| compound | symmetry | system | functional | remark | formation enthalpy [eV per atom] | observed |
|---|---|---|---|---|---|---|
| InLiO | C2/m | - | LDA | doubtful: it includes the strain energy of another functional's geometry | -1.24 | - |
| GeO2 | I41/amd | - | MACE-MPA-0+D3(BJ) (machine-learned potential) | - | -1.81 | GeO2 (P3121): formation enthalpy -550 kJ/mol (298 K, thermochemical tables) |
| Cu3Si | Fm-3m | - | r2SCAN | doubtful: it includes the strain energy of another functional's geometry | 0.00 | Cu3Si (phase not stated): formation enthalpy -13.6 kJ/mol |
| Ag3Zn3Sn2 | Pmm2 | - | PET-OMAD-S (machine-learned potential) | doubtful: it relaxed to a cell whose proportions differ from the given one's by over 8% | 0.02 | - |
| TiPdGe | P4/nmm | - | AM05 | - | -0.48 | - |
| ZrSnSe4 | P-3m1 | - | LDA | doubtful: it includes the strain energy of another functional's geometry | -0.84 | - |
| CaSrZr2O6 | P4/mmm | - | PBEsol | - | -3.30 | - |
| ReCrS4 | P-6m2 | - | optB86b-vdW | doubtful: it includes the strain energy of another functional's geometry | -0.61 | - |
| VP2 | C2/m | - | PBEsol | - | -0.73 | - |
| Al2SiO5 | C2/c | - | PBE | doubtful: it includes the strain energy of another functional's geometry | -2.76 | Al2SiO5 (sillimanite, Pnma): formation enthalpy -2586.1 kJ/mol (298 K, assessed for consistency with phase equilibria) |
| CaMgPt6O8 | Pm-3 | - | LDA | doubtful: it includes the strain energy of another functional's geometry | -1.20 | - |
| TiVGe2Si2 | F222 | - | AM05 | - | -0.49 | - |
| Cu3PAs | Pmm2 | - | PBE | - | 0.19 | - |
| Ba2Ag2PBi | P-6m2 | - | MS2 | doubtful: it includes the strain energy of another functional's geometry | -0.66 | - |
| ordered In0.5Ga0.5Te | - | freestanding sheet | r2SCAN | doubtful: it includes the strain energy of another functional's geometry | -0.43 | - |
| Ba3ZrTi2O9 | P4mm | - | PBE | doubtful: it includes the strain energy of another functional's geometry | -3.13 | - |
| C5Si3 | P3m1 | - | PET-OMAD-S (machine-learned potential) | - | 0.48 | - |
| W3NbS7Se | P3m1 | - | optB88-vdW | doubtful: it includes the strain energy of another functional's geometry | -1.03 | - |
| YTaO4 | P-4m2 | - | PBEsol | - | -3.16 | YTaO4 (M' monoclinic, P2/c): formation enthalpy -2067 kJ/mol (powder, 298 K, oxide melt solution calorimetry with literature oxide enthalpies) |
| MgSnN2 | R3m | - | PBE+D3(BJ) | doubtful: it includes the strain energy of another functional's geometry | -0.33 | - |
| PbGe | I-4m2 | - | LDA | - | 0.26 | - |
| Zn3MoN4 | Pmc21 | - | PET-OMAD-S (machine-learned potential) | - | -0.17 | - |
| ordered CdS0.5Se0.5 | R-3m | - | MACE-MPA-0 (machine-learned potential) | - | -0.49 | - |
| CdHgZn2S4 | P3m1 | - | PBEsol | - | -0.59 | - |
| Cs3RbLi2In2Cl12 | R3m | - | PET-MAD-S 1.6 (machine-learned potential) | - | -1.97 | - |
| Li2CdGe | Fm-3m | - | PBEsol | - | -0.27 | - |
| In2Ga2SeTe3 | Fmm2 | - | r2SCAN+rVV10 | doubtful: it includes the strain energy of another functional's geometry | -0.28 | - |
| TiNbCN | P4/mmm | - | PBEsol | - | -1.24 | - |
| ZrWO5 | I4mm | - | PBEsol | doubtful: it includes the strain energy of another functional's geometry | -2.57 | - |
| TaMnCoAl | F-43m | - | WC | - | -0.40 | - |
| PbZnS2 | P-6m2 | - | rev-vdW-DF2 | - | -0.49 | - |
| Re4S2SeTe5 | Pm | - | r2SCAN+rVV10 | doubtful: it includes the strain energy of another functional's geometry | -0.10 | - |